DFT results

Q: What does DFT-PBEsol give for ZnKSb in P63/mmc, hexagonal (remark: without LO-TO splitting)?
A: The highest optical phonon frequency at Γ is 210 cm-1.

Task: estimate the r²SCAN+D3(BJ) result for tantalum disulphide in R-3m, rhombohedral (-1.6% [1-100] uniaxial strain) (remark: without LO-TO splitting).
Answer: highest optical phonon frequency at Γ 385 cm-1
As measured, unstrained TaS2 (2H, P63/mmc) has a highest zone-centre phonon of 404 cm⁻¹ (single crystal, 300 K, Raman spectroscopy).

Q: What does hybrid DFT (HSE06) give for Nb2Zr3MoN6 in P-6m2, hexagonal (remark: without LO-TO splitting)?
A: The highest optical phonon frequency at Γ is 680 cm-1.

Task: estimate the PET-OMAD-S (machine-learned potential) result for InZnTi4O2 in P-6m2, hexagonal (+2.4% equibiaxial strain in (10-10)) (remark: without LO-TO splitting).
Answer: highest optical phonon frequency at Γ 515 cm-1

Task: estimate the hybrid DFT (HSE06) result for HgMgS2 in P3m1, trigonal (remark: without LO-TO splitting).
Answer: highest optical phonon frequency at Γ 360 cm-1

Task: estimate the DFT-PBEsol result for GaIr7 in Fm-3m, cubic (remark: without LO-TO splitting).
Answer: highest optical phonon frequency at Γ 218 cm-1

Q: What does DFT (r2SCAN) give for Cu8Ru in I4/mmm, tetragonal (cell parameters taken from RuNi8) (remark: without LO-TO splitting)?
A: The highest optical phonon frequency at Γ is 275 cm-1.

Q: What does SOGGA11 give for Pd2Ti in I4/mmm, tetragonal (-3% strain along [001], no Poisson relaxation) (remark: without LO-TO splitting)?
A: The highest optical phonon frequency at Γ is 209 cm-1.